{"formula": "NiV₆P", "sg": "P3̄", "xc": "HISS", "remark": "doubtful: it includes the strain energy of another functional's geometry", "ΔE vs. Pm3̄ order [meV per atom]": 3.770}
{"formula": "Pb2Cd2SnSe5", "sg": "R3m", "case": "R3m order with 25% unlike pairs", "xc": "PET-OMat-S (machine-learned potential)", "average volume per atom [Å³/atom]": 27.0}
{"formula": "AlNi₂PtSc₄", "sg": "R3̄m", "xc": "MACE-MPA-0 (machine-learned potential)", "bulk modulus K [GPa]": 98}
{"formula": "InNb₃", "sg": "Pm3̄n", "case": "under uniaxial strain of +0.75% in the [110] direction", "xc": "r²SCAN", "average volume per atom [Å³/atom]": 18.7, "observed": "unstrained InNb3 (Pm-3n): volume = 18.64 Å³/atom (diffraction)"}
{"formula": "Mo₅Ge₃", "sg": "I4/mcm", "case": "+0.75% shear, axes [100] and [001]", "xc": "PBEsol", "calculated electronic band gap [eV]": 0.00, "observed": "unstrained Mo5Ge3 (I4/mcm): band gap = 0 eV (metallic, no gap)"}
{"formula": "Cu₄Pb₄TeSSe₄", "sg": "P1̄", "case": "+2.4% isotropic strain within the (100) plane", "xc": "B3LYP", "calculated min. direct gap [eV]": 1.325}
{"formula": "SnMnLi₂Se₄", "sg": "I4̄", "case": "+3% isotropic strain within the (110) plane", "xc": "HSE12s", "magnetic moment per atom [μB per atom]": 0.00}
{"formula": "SnPb₂Se₃", "sg": "P3̄m1", "xc": "MACE-MPA-0 (machine-learned potential)", "average volume per atom [Å³/atom]": 29.4}
{"formula": "MgCd₅S₃Te₃", "sg": "Cm", "xc": "TPSSh", "calculated min. direct gap [eV]": 1.478}
{"formula": "CuRuW", "sg": "I4mm", "xc": "MACE-MPA-0 (machine-learned potential)", "average volume per atom [Å³/atom]": 13.7}
{"formula": "Ge₂SnS₂Te", "sg": "I4/mmm", "xc": "PET-MAD-S 1.6 (machine-learned potential)", "average volume per atom [Å³/atom]": 24.9}
{"formula": "Ge₇S₂SeTe₄", "sg": "R3m", "xc": "PBEsol", "remark": "doubtful: the gap is so narrow that the bands may be inverted", "electron band mass [m₀]": 0.17}